DFT results

formula & symmetry & functional & calculated E$_g$ [eV] & experimental value \\
\hline
SrGaSiH & P6$_3$mc & r2SCAN & 0.2 & - \\
Sb$_2$Te$_2$Se & R3m & HSE06 & 0.3 & Sb2Te2Se (alloy, R-3m): band gap 0.24 eV (300 K, infrared transmission) \\
LuSeF & Pnma & HSE06 & 3.9 & - \\
AgI & P63/mmc & r2SCAN+rVV10 & 1.5 & AgI (phase not stated): band gap 2.8 eV (direct) \\